{"formula": "Ni3Sn2S2", "sg": "R-3m, no. 166", "xc": "RPBE", "volume per atom [Å^3/atom]": 17.6, "experiment": "volume 16.25 Å³/atom (diffraction)"}
{"formula": "Pd", "sg": "Fm-3m", "case": "(111) surface, 9.0 Å film", "xc": "RPBE", "remark": "doubtful: it includes the strain energy of another functional's geometry", "surface energy σ [J m⁻²]": 1.08, "experiment": "Pd (fcc, Fm-3m): mean surface energy 2.1 J/m²"}
{"formula": "PbCd5S5Te", "sg": "Cm", "xc": "DFT-PBE", "volume per atom [Å^3/atom]": 29.1}
{"formula": "As2Sb2Se3Te3", "sg": "Cm", "case": "neutral Te vacancy (site 2 of 3), 30-atom cell, from the pure elements", "xc": "PBE+D3(BJ)", "energy of formation [eV]": 1.36}
{"formula": "VRu2IrO8", "sg": "Pm", "xc": "BLYP", "DOS within ~0.4 eV of E_F [states/eV per atom]": 0.575, "spin polarization P close to the Fermi level [%]": 22.08, "largest on-site spin moment [μ_B]": 0.591}
{"formula": "phi-AgIn2", "sg": "I4/mcm", "case": "(101) surface, 6.6 Å film", "xc": "PW91", "DOS within ~0.2 eV of E_F [states/eV per atom]": 0.493}
{"formula": "ordered Ga0.25Al0.75N (11-20) surface", "sg": "P3m1, no. 156", "case": "4.7 Å thin film", "xc": "DFT-PBEsol", "ionization energy [eV]": 5.47}
{"formula": "PbSb2Te4", "sg": "R-3m", "xc": "r2SCAN+rVV10", "remark": "doubtful: it includes the strain energy of another functional's geometry", "formation enthalpy [eV atom⁻¹]": -0.22}
{"formula": "WC-type VN (11-20) surface", "case": "5.4 Å thin film", "xc": "DFT-PBE", "remark": "doubtful: it includes the strain energy of another functional's geometry", "surface energy σ [J m⁻²]": 3.25}
{"formula": "CdPdO2 (1 1 0) surface", "sg": "Pmna, no. 53", "case": "5.3 Å thin film", "xc": "DFT-r2SCAN", "ionization energy [eV]": 5.28}
{"formula": "ordered RuGe0.5Si0.5 (0 0 1) surface", "sg": "P2_1, no. 4", "case": "4.8 Å thin film", "xc": "DFT-HSE06", "work function [eV]": 4.80}
{"formula": "monoclinic ZnWO4 (0 1 0) surface", "case": "11.4 Å thin film", "xc": "DFT-PBEsol", "surface energy σ [J m⁻²]": 0.41}
{"formula": "SnGeSSe", "sg": "Pmc2_1, no. 26", "case": "freestanding sheet, 3-layer slab", "xc": "rev-vdW-DF2", "electron effective mass [mₑ]": 0.48}
{"formula": "RuAsP", "sg": "Pmn2_1, no. 31", "xc": "DFT-PBEsol", "remark": "doubtful", "ε(0)": 34.2}
{"formula": "galena (PbS)", "sg": "Fm-3m, no. 225", "xc": "DFT-r2SCAN", "unit-cell parameter a [Å]": 5.973, "experiment": "a = 5.94 Å (cubic)"}
{"formula": "AlBN2 (11-20) surface", "sg": "R3m, no. 160", "case": "4.3 Å thin film", "xc": "DFT-r2SCAN", "electron affinity χ [eV]": 3.35}
{"formula": "beta-Li2SO4 (1 0 0) surface", "case": "8.1 Å thin film", "xc": "HSE06@PBE", "calculated bandgap [eV]": 7.54}
{"formula": "Ge5Si", "sg": "Cm, no. 8", "case": "(11-20) biaxial strain ε = +1.5% (a {110} plane of the underlying cubic structure)", "xc": "DFT-HSE06", "remark": "doubtful: the step to a band edge, which was taken from another method's bands, may not hold here", "calculated largest energy gap near the Fermi level [eV]": 0.350, "calculated E_gap (HOMO-LUMO) [eV]": 0.350}
{"formula": "InGa2As2Sb", "sg": "Cm, no. 8", "case": "Zn_{Ga} center, biaxially strained by -1% in the ordered crystal's own (001) plane, 1 out of 10", "xc": "DFT-r2SCAN", "substitution energy E_sub [eV]": 0.27}
{"formula": "ZnGeTe3", "sg": "Pm, no. 6", "xc": "PET-OMAD-S (machine-learned potential)", "volume per atom [Å^3/atom]": 27.6}
{"formula": "lautite (CuAsS)", "sg": "Pnma", "case": "(010) surface, 5.6 Å film", "xc": "SevenNet-0 (machine-learned potential)", "surface energy σ [J m⁻²]": 0.28}
{"formula": "Y2ScAlN4", "sg": "R3m, no. 160", "case": "O_{N} center (next to 3 Al and 3 Y), substituted fraction x = 1/16", "xc": "DFT-PBEsol", "unit-cell parameter a [Å]": 3.239, "unit-cell parameter c [Å]": 31.62, "mean distance between the dopant and its 6 nearest neighbours [Å]": 2.326, "relative change in volume per atom [%]": -0.308}
{"formula": "LiO4Br", "case": "Se substituting for Br in a sheet, 1 in 4", "xc": "DFT-PBEsol", "unit-cell parameter a [Å]": 4.419, "vertical height h between the lowest and highest atoms [Å]": 1.905, "mean distance between the dopant and its 4 nearest neighbours [Å]": 1.664, "relative change in area per atom [%]": 0.507}
{"formula": "LiBGeO4 (1 0 0) surface", "sg": "I-4, no. 82", "case": "4.6 Å thin film", "xc": "HSE06@PBE", "calculated bandgap [eV]": 5.61}